First-principles data

monoclinic K₃La₂TbS₆ [C2/m, no. 12]; r2SCAN meta-GGA; formation energy from the elements: -2.22 eV per atom
orthorhombic In₄NP₃ [Amm2, no. 38]; r2SCAN+rVV10; mean atomic volume: 22.7 Å3/atom
tetragonal ordered Ti₁.₅Hf₀.₅Cu [P4/mmm, no. 123]; PET-OMat-S (machine-learned potential); mean atomic volume: 16.3 Å3/atom
trigonal Al₆P₂AsSb₃ [P3m1, no. 156]; r2SCAN+rVV10; hole effective mass (harmonic mean over directions): 0.299 mₑ
triclinic InBr₂Cl [P1, no. 1]; HSE06+D3(BJ); mean atomic volume: 28.7 Å3/atom
β-gallium sesquioxide, ε_biax = -1.5% in the (001) plane; HSEsol; computed Eg: 4.14 eV [measured: unstrained Ga2O3 (monoclinic, C2/m): band gap = 4.9 eV]
cubic MgLaCu₂ [Fm3̄m, no. 225]; r2SCAN meta-GGA (remark: without LO-TO splitting); highest Γ-point phonon frequency: 202 1/cm
tetragonal Li₂CdSnS₄ [I4̄2m, no. 121]; DFT (PBEsol); static εr: 8.3
CsKNaH2F [I4mm]; M06-2X; computed Eg: 4.59 eV
tetragonal ordered Cd₀.₂₅Zn₀.₇₅O [P4̄m2, no. 115]; HSE06 hybrid DFT; computed Eg: 1.63 eV [measured: Cd0.25Zn0.75O (alloy, P63mc): band gap = 2.46 eV (film, near-band-edge luminescence)]
SrTa2O6 [C2/m], +2.4% shear strain between [100] and [010]; r2SCAN+D3(BJ)+SOC; computed Eg (direct): 4.680 eV [measured: unstrained SrTa2O6 (orthorhombic, Pnma): band gap = 4.4 eV]
rhombohedral Na₄BaSb₂ [R3̄m, no. 166]; DFT (PBEsol); Debye temperature from elastic constants: 217.4 K
rhombohedral SrVO₂ [R3̄m, no. 166]; PBEsol+DMFT (remark: not the ground state); largest long-lived d-shell local moment in the paramagnetic state: 2.919 μB; largest equal-time local magnetic moment of any d shell: 2.996 μB
Ga2InAsS3 [Cm]; r2SCAN meta-GGA; formation energy from the elements: -0.68 eV per atom
tetragonal CsNaLiTaS₄ [I4̄, no. 82], under 4 GPa; r2SCAN meta-GGA; static εr: 7.2
Ba2Au [P-3m1]; r2SCAN meta-GGA; wavenumber of the lowest-lying optical phonon at the Brillouin zone centre (negative if imaginary): 57.90 1/cm; basal-plane resistivity due to electron-phonon scattering at 300 K: 37.75 μΩ·cm; ρph(300 K) along c: 31.42 μΩ·cm; λ: 0.309; electronic mean free path ℓ at 300 K: 7.917 nm
tetragonal CaIn₂Se₄ [I422, no. 97]; r2SCAN+D3(BJ); wavenumber of the lowest-lying optical phonon at the Brillouin zone centre (negative if imaginary): 29.60 1/cm; average high-frequency dielectric constant: 6.737; n_avg (long-wavelength limit, mean over directions): 2.595; birefringence Δn (ne − no): 0.374
tetragonal MgAg₂TiS₄ [I4̄, no. 82]; r2SCAN meta-GGA; computed Eg (direct): 1.964 eV
BaSrAuSb [F-43m]; DFT (PBEsol); electron effective mass: 0.14 mₑ
rhombohedral LuSc₃GaN₅ [R3m, no. 160]; r2SCAN meta-GGA; D_calc: 6.573 g/cc; mean NN distance: 2.234 Å; cell parameter a: 3.193 Å; unit cell dimension c: 38.59 Å; Lu-site bond length averaged over the 6 nearest neighbours: 2.304 Å
hexagonal AlSH [P6̄m2, no. 187]; DFT-LDA; density of states within about 0.2 eV of the Fermi energy: 0.165 states/eV per atom; Fermi-surface average of vF: 7.772 10⁵ m/s
monoclinic Sc₂SiGeO₇ [Cm, no. 8]; DFT (PBEsol) (remark: without LO-TO splitting); highest Γ-point phonon frequency: 1068 1/cm
rhombohedral LiBiS₂ [R3̄m, no. 166], ε_biax = -0.75% in the (0001) plane; evGW@r2SCAN; computed Eg: 2.27 eV
monoclinic Mg₂Si₂PSbAs₂ [C2, no. 5], ε_biax = -1.5% in the (001) plane; r2SCAN meta-GGA; wavenumber of the lowest-lying optical phonon at the Brillouin zone centre (negative if imaginary): 76.75 1/cm